r²SCAN+rVV10 predicts that NbVO4 in Pmn21 (+2.25% uniaxial strain along [010]) has a magnetic moment of 0.33 Bohr magnetons per atom.
DFT-r2SCAN gives CoCuAl2 in P4/mmm a magnetic moment of 0.16 Bohr magnetons per atom.
DFT-PBE gives Ce2YScO6 in P3m1 a magnetic moment of 0.20 Bohr magnetons per atom.
optB86b-vdW predicts that CrHf4NbN6 in P-3m1 has a magnetic moment of 0.15 Bohr magnetons per atom.
DFT-PBE predicts that CrZnTe2 in R-3m (remark: not the ground state) has a magnetic moment of 0.86 Bohr magnetons per atom.
DFT-r2SCAN gives fluorite-type FeSi2 (remark: doubtful) a magnetic moment of 0.37 Bohr magnetons per atom.
PBE+D2 gives MnCoOS in Cm a magnetic moment of 0.00 Bohr magnetons per atom.
DFT (LDA) gives Ta2MnFe in P4/mmm a magnetic moment of 0.17 Bohr magnetons per atom.
DFT-PBEsol gives EuIn2As2 in P63/mmc (under uniaxial strain of +2% in the [1-100] direction, other dimensions fixed) a magnetic moment of 1.40 Bohr magnetons per atom. Experiment gives unstrained EuIn2As2 (hexagonal, P63/mmc) a saturation moment per atom of 1.4 μB (single crystal, in a saturating field, 5 K, SQUID magnetisation).
DFT-PBEsol gives VMnAs in P4/nmm (+2.25% biaxial strain in the (100) plane) (remark: doubtful: the cells may differ in a second way, such as a distortion that only some of them made, so their differences needn't come from the stated change) a magnetic moment of 0.70 Bohr magnetons per atom.
DFT-PBE gives Nb3Fe3Ga2C2 in P-4m2 a magnetic moment of 0.55 Bohr magnetons per atom.
DFT-PBE predicts that MnCo2Ni in Pmm2 has a magnetic moment of 1.44 Bohr magnetons per atom.